First-principles data

compound	symmetry	system	method	result	experimental value
TiN	P63/mmc	-	r2SCAN	density of states within about 0.2 eV of the Fermi level 0.353 states/eV per atom; mean Fermi velocity 4.915 10⁵ m/s	-
diamond-cubic germanium	Fd-3m, #227	neutral hydrogen interstitial, pure-element reservoirs, 32-atom supercell	PBEsol	formation energy 1.50 eV	-
CdZnSe2	P3m1	(11-20) surface, 6.3 Å film	PBE	ionization energy 5.85 eV	-
AsIMo	R3m, #160	free-standing 2D crystal, number of layers: 3	PBE+D3(BJ)	cleavage energy 1.17 J/m²	-
hcp ruthenium	-	-	LDA	volume 13.1 Å³ per atom	volume = 13.57 Å³/atom (diffraction)
Co2NiSi6	I4/mmm, #139	-	PBE	lattice constant a 3.799 Å; lattice constant c 16.13 Å	-
ordered Mg0.5Zn0.5Br2	C2/m, #12	free-standing 2D crystal, 1 monolayer	PBE+D3(BJ)	cleavage energy 0.21 J/m²	-
CuGaSb2Te5	P3m1, #156	iodine on the tellurium site (site 5 of 5), 1 out of 20	PBE+D3(BJ)	density of states within about 0.4 eV of the Fermi level 0.325 states/eV per atom	-